ordered Hg₀.₅Zn₀.₅S (#160) (+3% biaxial strain in the (0001) plane, other dimensions held) was studied in DFT-LDA (remark: without LO-TO splitting), where its highest zone-center phonon equals 317 cm⁻¹.

Within Stillinger-Weber (force field), ordered Cd₀.₅Hg₀.₅Se₀.₅Te₀.₅ (#119) (remark: without LO-TO splitting) is found to have a highest zone-center phonon of 229 cm⁻¹.

Mo₂CrN₃ (#155) was studied in MACE-MPA-0 (machine-learned potential) (remark: without LO-TO splitting), where its highest zone-center phonon equals 597 cm⁻¹.

A sheet of SnGeSe2 was studied in DFT (PBEsol) (remark: without LO-TO splitting), where its highest zone-center phonon equals 224 cm⁻¹.

Within PET-MAD-S 1.6+D3(BJ) (machine-learned potential), cubic perovskite cesium lead iodide (at 1 GPa) (remark: without LO-TO splitting) is found to have a highest zone-center phonon of 107 cm⁻¹.

Within GFN1-xTB (tight binding), rock-salt TiN (Fm-3m) (remark: without LO-TO splitting) is found to have a highest zone-center phonon of 286 cm⁻¹.

zinc oxide (#136) (at 4.5 GPa) was studied in DFT-LDA (remark: without LO-TO splitting), where its highest zone-center phonon equals 633 cm⁻¹. Experiment gives ZnO (P63mc) a highest zone-centre phonon of 552 cm⁻¹ (the silent B1 mode, at 10 K, by inelastic neutron scattering, on a single crystal).

cubic Laves phase yttrium dialuminide was studied in DFT (PBE) (remark: without LO-TO splitting), where its highest zone-center phonon equals 373 cm⁻¹.

ordered SrHf₀.₅Zr₀.₅O₃ (#38) was studied in SevenNet-0 (machine-learned potential) (remark: without LO-TO splitting), where its highest zone-center phonon equals 764 cm⁻¹.

Within DFT (PBEsol), MgAl₃ (#65) (+1.5% biaxial strain in the (001) plane) (remark: without LO-TO splitting) is found to have a highest zone-center phonon of 316 cm⁻¹.

Within MACE-MPA-0 (machine-learned potential), ordered Sn₀.₅Ge₀.₂₅Si₀.₂₅O₂ (#35) (+1.5% biaxial strain in the (010) plane) (remark: without LO-TO splitting) is found to have a highest zone-center phonon of 776 cm⁻¹.

An isolated sheet of Ge₂PBr (+1% biaxial strain in its plane) was studied in DFT (PBEsol) (remark: without LO-TO splitting), where its highest zone-center phonon equals 372 cm⁻¹.

Within CHGNet 0.3.0 (machine-learned potential), SnSiO4 (Cmmm) (+3% biaxial strain in the (001) plane, other dimensions held) (remark: without LO-TO splitting) is found to have a highest zone-center phonon of 787 cm⁻¹.

Within DFT (PBEsol), Sr₆GeN₂S (#123) (remark: without LO-TO splitting) is found to have a highest zone-center phonon of 426 cm⁻¹.

Within DFT (r2SCAN), ZnInAlO₄ (#160) (remark: without LO-TO splitting) is found to have a highest zone-center phonon of 695 cm⁻¹.

Within DFT (PBE), ordered CdS₀.₂₅Se₀.₂₅Te₀.₅ (#25) (remark: without LO-TO splitting) is found to have a highest zone-center phonon of 176 cm⁻¹.

CuAu-ordered GaSb₀.₅As₀.₅ (-0.5% biaxial strain in the (001) plane) was studied in PET-OMat-S (machine-learned potential) (remark: without LO-TO splitting), where its highest zone-center phonon equals 233 cm⁻¹.

A sheet of GaTe (+2% uniaxial strain in its plane, at right angles to a shortest lattice vector) was studied in PBEsol+D3(BJ) (remark: without LO-TO splitting), where its highest zone-center phonon equals 300 cm⁻¹.

Within MEAM (force field), MnFeNi (#156) (remark: without LO-TO splitting) is found to have a highest zone-center phonon of 232 cm⁻¹.

Within DFT (PBE), ordered Cs₀.₅Rb₀.₅Cl₀.₇₅Br₀.₂₅ (#99) (+1.6% biaxial strain in the (100) plane) (remark: without LO-TO splitting) is found to have a highest zone-center phonon of 125 cm⁻¹.

HfTaC₂ (#6) was studied in PET-MAD-S 1.6 (machine-learned potential) (remark: without LO-TO splitting), where its highest zone-center phonon equals 646 cm⁻¹.

Within DFT (PBEsol), ThPt₂Si₂ (#139) (-3.6% biaxial strain in the (100) plane) (remark: without LO-TO splitting) is found to have a highest zone-center phonon of 484 cm⁻¹.

InGaAlSb3 (P3m1) was studied in DFT-LDA (remark: without LO-TO splitting), where its highest zone-center phonon equals 321 cm⁻¹.

Ti4FeIr2Ni (R-3m) was studied in MACE-MPA-0 (machine-learned potential) (remark: without LO-TO splitting), where its highest zone-center phonon equals 260 cm⁻¹.